Calculated properties

1. PbGe15 in P3m1: rSCAN density of electronic states g(E) within roughly 0.4 eV on either side of the Fermi level 0.077 states/eV per atom
2. hcp Ag in P63/mmc, -1% biaxial strain in the (0001) plane: r²SCAN (remark: doubtful) strain energy E_s 2.229 meV per atom
3. tetragonal bismuth oxyselenide in I4/mmm: DFT-LDA G_H 38.48 GPa, Young's modulus (Voigt–Reuss–Hill average) 101.6 GPa, elastic constant C11 174.0 GPa, elastic constant C12 84.61 GPa, elastic constant C13 52.57 GPa [measured: Young's modulus = 59.9 GPa]
4. tetragonal calcium copper oxychloride in I4/mmm, (001) biaxial strain, ε_∥ = +2%, ε_⊥ = 0: DFT-LDA average distance from each atom to its closest neighbor 2.293 Å, smallest first-neighbour distance of copper 1.929 Å, longest Cu–neighbour distance in the first coordination sphere 1.929 Å
5. monoclinic Sc₃InN₄ in C2/m, C2/m ordered phase, 46% dissimilar pairs: r²SCAN heat of formation -1.60 eV/atom
6. monoclinic Cs₂O₆IBr in Cm, (001) in-plane biaxial strain of -1%: PBE0@PBE calculated direct band gap 5.127 eV
7. trigonal NiZnInSb in P3m1, (0001) in-plane biaxial strain of +1%: GGA-PBE lattice parameter along the a axis 4.285 Å, lattice parameter c 5.053 Å, volumetric mass density 7.455 g/cm^3, average distance from each atom to its closest neighbor 2.603 Å, smallest first-neighbour distance of indium 2.693 Å, longest In–neighbour distance in the first coordination sphere 2.874 Å
8. galena (lead sulfide): r²SCAN lattice parameter along the a axis 5.975 Å, volumetric mass density 7.451 g/cm^3, average distance from each atom to its closest neighbor 2.987 Å [measured: a = 5.936 Å (galena), density = 7.5973 g/cm³ (cubic)]
9. tetragonal Cu₂NF in P4̄m2, (001) in-plane biaxial strain of -0.8%: GGA-PBE out-of-plane strain ε_⊥ for the (001) orientation 0.571 %
10. hexagonal ReC₂ in P6₃/mmc: PET-OMat-S (machine-learned potential) (remark: without LO-TO splitting) maximum zone-center phonon frequency (no LO-TO splitting) 710 cm^-1
11. rhombohedral Ti₃NbCo₈ in R3m, (112̄0) in-plane biaxial strain of +3%: MACE-MPA-0 (machine-learned potential) strain energy E_s 18.98 meV per atom, avg. in-plane stress (+ = tension) 7.779 GPa
12. Cs2LiLuCl6 in R-3m: SevenNet-l3i5 (machine-learned potential) mean atomic volume 30.1 Å³/atom
13. WMoO₆, 2D sheet, ε_biax = -0.8% in plane: GGA-PBE (remark: doubtful) EA 6.97 eV
14. trigonal magnesium orthosilicate in P3̄m1, (101̄0) biaxial strain, ε_∥ = +3%, ε_⊥ = 0: GGA-PBE calculated VBM–CBM gap 4.34 eV [measured: unstrained Mg2SiO4 (forsterite, Pnma): band gap = 8.7 eV (300 K, normal-incidence specular reflectance)]
15. tetragonal zirconium germanate in P4̄2₁m: rigid-ion Morse (force field) G_H 140.2 GPa, Young's modulus (Voigt–Reuss–Hill average) 357.8 GPa, elastic constant C11 382.0 GPa, elastic constant C12 224.2 GPa, elastic constant C13 158.3 GPa, elastic constant C33 558.2 GPa
16. rhombohedral GST124 in R3m, (0001) in-plane biaxial strain of +1.5%: rev-vdW-DF2 lattice parameter along the a axis 4.343 Å, lattice parameter c 40.61 Å, volumetric mass density 6.206 g/cm^3, average distance from each atom to its closest neighbor 3.007 Å, smallest first-neighbour distance of antimony 3.026 Å, longest Sb–neighbour distance in the first coordination sphere 3.221 Å [measured: unstrained GeSb2Te4 (stable, layered, R-3m): density = 6.467 g/cm³ (calculated from lattice parameters)]
17. cubic SnSi₃Ge₄ in P4̄3m: GW (G₀W₀@PBE) calculated direct band gap 0.661 eV
18. orthorhombic SnSi₅Ge₆ in Pmm2, uniaxial strain ∥ [100]: -0.5%: GFN1-xTB (tight binding) strain energy E_s 0.173 meV per atom, longitudinal stress in uniaxial tension (+) or compression (−) -0.481 GPa
19. YPbPS in P4/mmm: SevenNet-0 (machine-learned potential) G_H 30.04 GPa, Young's modulus (Voigt–Reuss–Hill average) 79.00 GPa, elastic constant C11 123.2 GPa, elastic constant C12 72.75 GPa, elastic constant C13 25.33 GPa, elastic constant C33 148.0 GPa
20. Ba2BiTaO6 in Amm2, started as Cm: GGA-PBEsol E − E(Amm2) 0.00 meV per atom
21. arsenic trioxide, 2D sheet: HSE E_vac − E_VBM 6.88 eV
22. trigonal Al₂S₂Se in P3̄m1: RPBE (remark: doubtful: it includes the strain energy of another functional's geometry) heat of formation -0.71 eV/atom
23. Ag2MnSiO4 in P-3m1, +4.5% biaxial strain in the (0001) plane, other dimensions held: PBE+D3(BJ) calculated VBM–CBM gap 0.00 eV
24. cubic strontium zirconate in Pm3̄m, at 1.5 gigapascals: GGA-PBEsol calculated VBM–CBM gap 3.30 eV
25. trigonal MgCdZnTe₃ in P3m1: GGA-PBE lattice parameter along the a axis 4.549 Å, lattice parameter c 11.18 Å, volumetric mass density 4.849 g/cm^3, average distance from each atom to its closest neighbor 2.753 Å
26. KYS2 in R-3m, +0.5% uniaxial strain along [11-20]: LAK calculated VBM–CBM gap 2.97 eV [measured: KYS2 (R-3m): band gap = 4.01 eV (doped, band edge in photoluminescence excitation)]
27. NbAlB4 in Pmmm: GGA-PBE longest B–neighbour distance in the first coordination sphere 1.804 Å
28. PdTa₂S₄Se₂, 2D sheet, ε_biax = +1% in plane: GGA-PBE density of electronic states g(E) within roughly 0.2 eV on either side of the Fermi level 0.135 states/eV per atom, strain energy E_s 2.055 meV per atom, mean in-plane 2D stress (positive = tensile) 1.107 N/m
29. trigonal SrMg₂Bi₂ in P3̄m1: r²SCAN elastic constant C33 66.24 GPa, elastic constant C44 27.23 GPa, polycrystalline Poisson's ratio ν (Hill average) 0.218, polycrystalline longitudinal sound velocity 3.529 km s⁻¹, S-wave velocity of the polycrystalline material 2.120 km s⁻¹, Debye temperature Θ_D from the average sound velocity 219.9 K
30. orthorhombic ZrTa₇Si₈ in Pmmm: DFT-LDA density of electronic states g(E) within roughly 0.4 eV on either side of the Fermi level 0.439 states/eV per atom
31. tetragonal Ga₃AsSb₂ in I4̄m2, (001) in-plane biaxial strain of +3%: LAK (remark: doubtful) strain energy E_s 15.64 meV per atom
32. monoclinic InAl₄BN₆ in Cm, at 3 gigapascals: GGA-PBE mean atomic volume 10.5 Å³/atom